First-principles data

We ran r²SCAN+rVV10 on zincblende InSb and found that its volume is 34.6 Å^3/atom. In experiments on InSb (F-43m), the volume is 34.12 Å³/atom (diffraction).

When Zn4Se3S (P-43m) is calculated with HSE06, the volume is 22.3 Å^3/atom.

We ran r²SCAN+U on CuO11V4 (Cm, No. 8) and found that its volume is 11.5 Å^3/atom.

When BiInTe2 (R-3m, No. 166) is calculated with HSEsol, the volume is 32.3 Å^3/atom.

We ran r²SCAN+rVV10 on CsSc2F7 (Cmmm) and found that its volume is 14.7 Å^3/atom.

When As2Se2S (C2/m) is calculated with rev-vdW-DF2, the volume is 23.0 Å^3/atom.

When La2MgGeO6 (R-3) is calculated with HSE06, the volume is 11.7 Å^3/atom.

When CaF5Sb (Pbcm, No. 57) is calculated with r2SCAN, the volume is 13.8 Å^3/atom.

We ran r²SCAN0 on anti-Ruddlesden-Popper OSb2Sr4 and found that its volume is 30.4 Å^3/atom.

When inverse spinel MgGa2O4 (Imma) is calculated with r²SCAN+U, the volume is 10.1 Å^3/atom.

We ran r²SCAN+U on FeGeO3 clinopyroxene (C2/c) and found that its volume is 11.5 Å^3/atom. Measurements on it find a volume of 11.36 Å³/atom (diffraction).

We ran r2SCAN on double perovskite CaMoO6Sr2 and found that its volume is 13.8 Å^3/atom. In the lab, it shows a volume of 13.79 Å³/atom (diffraction).

When GaNi2Pt (P4/mmm, No. 123) is calculated with r2SCAN, the volume is 12.5 Å^3/atom.

We ran r2SCAN on Co2Fe5 (R-3m, No. 166) and found that its volume is 11.5 Å^3/atom.

We ran r2SCAN on Rh3Tc (P6_3/mmc, No. 194) and found that its volume is 13.8 Å^3/atom.

When Li2(BF4)F (I41/amd) is calculated with r²SCAN+rVV10, the volume is 9.7 Å^3/atom.

When Ga2MgN4Si (I-42m, No. 121) is calculated with r2SCAN, the volume is 11.0 Å^3/atom.

When O4VW (Pbcn, No. 60) is calculated with r2SCAN, the volume is 10.5 Å^3/atom.

When Co3Mn (Pmmn, No. 59) is calculated with r2SCAN, the volume is 11.6 Å^3/atom.

We ran r2SCAN on AlInO4Zn (Cmcm, No. 63) and found that its volume is 11.5 Å^3/atom.

We ran r2SCAN on Ca4O(PO4)2 (P21) and found that its volume is 13.1 Å^3/atom. In experiments on Ca4O(PO4)2 (P21), the volume is 13.29 Å³/atom (diffraction).

When O4VZr (P2/c, No. 13) is calculated with r²SCAN+U, the volume is 10.4 Å^3/atom.

When BFMg2O3 (Pnma, No. 62) is calculated with r²SCAN+rVV10, the volume is 9.6 Å^3/atom. When it is measured, the volume is 9.69 Å³/atom (diffraction).

When AuNb (Cmme, No. 67) is calculated with r2SCAN, the volume is 17.6 Å^3/atom.